First-principles data

DFT (PBEsol) predicts that tetragonal ordered AlP<sub>0.8</sub>As<sub>0.2</sub> in I-4 has a bulk elastic modulus of 84 GPa.

MACE-MPA-0 (machine-learned potential) predicts that monoclinic LaYNb<sub>2</sub>O<sub>8</sub> in C2 has a bulk elastic modulus of 121 GPa.

PET-MAD-S 1.6+D3(BJ) (machine-learned potential) predicts that tetragonal ordered MgSe<sub>0.5</sub>S<sub>0.5</sub> in P-4m2 has a bulk elastic modulus of 53 GPa.

PET-OMat-S (machine-learned potential) gives hexagonal KMgAs in P6<sub>3</sub>mc a bulk elastic modulus of 24 GPa.

MACE-MPA-0 (machine-learned potential) predicts that tetragonal KLaSn<sub>2</sub>O<sub>6</sub> in P4/mmm has a bulk elastic modulus of 147 GPa.

DFT (PBEsol) predicts that rocksalt ScAs in Fm-3m has a bulk elastic modulus of 93 GPa.

DFT (PBEsol) gives SrSnHf2O6 in P4/mmm a bulk elastic modulus of 179 GPa.

MACE-MPA-0 (machine-learned potential) gives orthorhombic RuNi<sub>3</sub>Si<sub>8</sub> in Cmmm a bulk elastic modulus of 160 GPa.

DFT (PBEsol) gives trigonal Cu<sub>3</sub>In<sub>2</sub>ScO<sub>6</sub> in P-3m1 a bulk elastic modulus of 139 GPa.

optB86b-vdW predicts that cubic Rh<sub>2</sub>Sb in Fm-3m has a bulk elastic modulus of 171 GPa.

PET-OMat-S (machine-learned potential) predicts that In2PSb in R3m has a bulk elastic modulus of 43 GPa.

PET-OMat-S (machine-learned potential) gives rhombohedral Ga<sub>4</sub>Al<sub>3</sub>As<sub>7</sub> in R3m a bulk elastic modulus of 63 GPa.

DFT (PBEsol) gives trigonal ordered Hg<sub>0.5</sub>Zn<sub>0.5</sub>S in P3m1 a bulk elastic modulus of 66 GPa.

SevenNet-0+D3(BJ) (machine-learned potential) predicts that In2GaAlO6 in R3 has a bulk elastic modulus of 181 GPa.

PET-OMat-S (machine-learned potential) gives orthorhombic Fe<sub>2</sub>Co<sub>3</sub>Ni<sub>3</sub> in Fmmm a bulk elastic modulus of 183 GPa.

MACE-MPA-0 (machine-learned potential) predicts that Nb3WSi8 in Immm has a bulk elastic modulus of 201 GPa.

DFT (PBEsol) predicts that orthorhombic ordered Sn<sub>0.25</sub>Si<sub>0.75</sub>O<sub>2</sub> in Immm has a bulk elastic modulus of 255 GPa.

PET-MAD-S 1.6 (machine-learned potential) gives orthorhombic ordered GaP<sub>0.4</sub>As<sub>0.4</sub>Sb<sub>0.2</sub> in Imm2 a bulk elastic modulus of 65 GPa.

DFT (PBE) gives NaCl-type ZnTe a bulk elastic modulus of 55 GPa. In the lab, ZnTe (zincblende, F-43m) shows a bulk modulus of 51 GPa.

DFT (PBEsol) predicts that AgLu2Ge2 in P4/mbm has a bulk elastic modulus of 91 GPa.

PET-MAD-S 1.6+D3(BJ) (machine-learned potential) predicts that rhombohedral Na<sub>2</sub>ZrMoO<sub>6</sub> in R3 has a bulk elastic modulus of 125 GPa.

DFT (PBEsol) gives fcc Hf a bulk elastic modulus of 108 GPa. When Hf (hcp, P63/mmc) is measured, the bulk modulus is 109 GPa (polycrystal, 298 K).

PET-MAD-S 1.6+D3(BJ) (machine-learned potential) predicts that NaSbF4 in R-3m has a bulk elastic modulus of 59 GPa.

DFT (PBEsol) gives NaCl-type CdS a bulk elastic modulus of 84 GPa. Experimentally, CdS (hexagonal, P63mc) has a bulk modulus of 61.4 GPa (single crystal, 293 K, Reuss value from single-crystal elastic constants).

PET-MAD-S 1.6 (machine-learned potential) gives Ti3Mo3Al2C4 in P-3m1 a bulk elastic modulus of 162 GPa.

DFT (PBE) gives cubic Pt in Fm-3m a bulk elastic modulus of 249 GPa. In experiments on it, the bulk modulus is 276 GPa (fcc, 298 K, annealed).

rigid-ion Morse (force field) gives tetragonal Ca<sub>2</sub>ZrSnO<sub>6</sub> in P4/mmm a bulk elastic modulus of 171 GPa.

rev-vdW-DF2 predicts that hexagonal Pb<sub>3</sub>SeTe<sub>2</sub> in P-6m2 has a bulk elastic modulus of 40 GPa.

r2SCAN meta-GGA predicts that bct Sn in I4/mmm has a bulk elastic modulus of 51 GPa. In the lab, it shows a bulk modulus of 56.65 GPa (body-centered tetragonal, high-pressure phase, extrapolated to zero pressure, diamond anvil XRD).

MACE-MPA-0 (machine-learned potential) predicts that lithium niobate-type MgTiO<sub>3</sub> has a bulk elastic modulus of 155 GPa. When MgTiO3 (R-3) is measured, the bulk modulus is 161 GPa (single crystal, high-pressure single-crystal X-ray diffraction).

DFT (PBEsol) gives cubic LaB<sub>6</sub> in Pm-3m (on the lattice of CaB6) a bulk elastic modulus of 183 GPa. In experiments on unstrained LaB6 (Pm-3m), the bulk modulus is 163.2 GPa (single crystal, 300 K, from measured elastic constants, sound velocity).

DFT (PBEsol) gives tetragonal ordered CdS<sub>0.5</sub>Se<sub>0.5</sub> in P4/mmm a bulk elastic modulus of 77 GPa.